Simulation summary

Crystal & Symmetry & Case & Theory & Remark & Result & measured \\
\hline
ordered Ta0.5Nb0.5 & R-3m & - & HSE06 & - & density of states within about 0.4 eV of the Fermi energy 0.694 states/eV per atom; arithmetic mean of the Voigt and Reuss shear moduli 65.25 GPa; Young's modulus (Voigt–Reuss–Hill average) 176.6 GPa; highest Γ-point phonon frequency of the simulation cell 335.4 cm⁻¹; alloy formation energy referenced to the Fd-3m phases of niobium and tantalum -43.98 meV/atom; νH 0.353 & - \\
BaScB2O6 & R-3 & neutral Sc-on-Ba antisite defect, 40-atom cell & SCAN+rVV10 & - & density of states within about 0.4 eV of the Fermi energy 0.504 states/eV per atom & - \\
Ni3Si & Pm-3m & Mn substituting for Si, 1 in 8 & PBEsol & - & density of states within about 0.4 eV of the Fermi energy 0.775 states/eV per atom; spin polarisation of the electronic states near the Fermi level 4.11 %; total spin moment ms of the cell 5.344 μB; max. atomic spin moment ms 3.119 μB & - \\
LaIrRhSnP & P4/nmm & neutral Sn-on-Rh antisite defect, 30-atom cell & r2SCAN & - & density of states within about 0.4 eV of the Fermi energy 0.441 states/eV per atom & - \\
TiIr2Al & I4/mmm & Ag-on-Ir substitution, 1 in 16 & HSE06 & - & density of states within about 0.4 eV of the Fermi energy 0.275 states/eV per atom & - \\
RuPtAl2 & P4/mmm & neutral Al-on-Ru antisite defect, 32-atom cell & HSE06 & - & density of states within about 0.4 eV of the Fermi energy 0.146 states/eV per atom & - \\
CaFeO3 & Pnma & - & r2SCAN & - & density of states within about 0.4 eV of the Fermi energy 0.184 states/eV per atom; spin polarisation of the electronic states near the Fermi level 6.72 %; max. atomic spin moment ms 3.259 μB & ordered moment 3.5 μB (for Fe, the larger of two Fe moments, in a spiral model, at 15 K, by neutron diffraction, on a powder) \\
VFe4Au & F-43m & Ta-on-vanadium substitution, 1 in 4 & r2SCAN & doubtful & density of states within about 0.4 eV of the Fermi energy 0.603 states/eV per atom; spin polarisation of the electronic states near the Fermi level -41.32 %; total spin moment ms of the cell 31.23 μB; max. atomic spin moment ms 2.652 μB & - \\
Co2Ni3PtSi6 & Pm & - & rSCAN & - & density of states within about 0.4 eV of the Fermi energy 0.255 states/eV per atom & - \\
ordered Ag7Sn0.5Ge0.5 & Amm2 & neutral missing Ag atom (site 3 of 7), 32-atom cell & r2SCAN & - & density of states within about 0.4 eV of the Fermi energy 0.278 states/eV per atom & - \\
Nb5MoSn2 & P-4m2 & - & HSE06 & - & density of states within about 0.4 eV of the Fermi energy 0.773 states/eV per atom & - \\
La2Zn3AlGe4 & P-4m2 & - & HISS & doubtful & density of states within about 0.4 eV of the Fermi energy 0.275 states/eV per atom & - \\
MnPt5P & P4/mmm & neutral Mn vacancy, 28-atom cell & PBEsol & - & density of states within about 0.4 eV of the Fermi energy 0.591 states/eV per atom; spin polarisation of the electronic states near the Fermi level 29.64 %; total spin moment ms of the cell 12.49 μB; max. atomic spin moment ms 3.868 μB & - \\
CoTi2Si2 & P4/mbm & neutral missing Si atom, 30-atom cell & HSE12s & - & density of states within about 0.4 eV of the Fermi energy 0.354 states/eV per atom & - \\
SrCaZn2Si2 & P-3m1 & neutral Ca vacancy, 24-atom cell & HSE06 & - & density of states within about 0.4 eV of the Fermi energy 0.315 states/eV per atom & - \\
MoSi2-type Au2Al & - & - & rev-vdW-DF2 & - & density of states within about 0.4 eV of the Fermi energy 0.236 states/eV per atom & - \\